Calculated properties

DFT-r2SCAN run on Ta2Mo [No. 69] finished: D(E) averaged from about 0.2 eV below to about 0.2 eV above EF = 0.875 states/eV per atom, avg. Fermi velocity vF = 5.918 10⁵ m/s, polarization-averaged intraband plasma energy = 7.699 eV, direction-averaged ρλ = 5.964 10⁻¹⁶ Ω m²
r2SCAN+D4 run on LiH [No. 160], (0001) in-plane biaxial strain of -1.5% (remark: without LO-TO splitting) finished: top zone-centre optical mode = 1193 cm⁻¹ [measured: unstrained LiH (Fm-3m): highest zone-centre phonon 590.4 cm⁻¹ (zone-centre TO phonon)]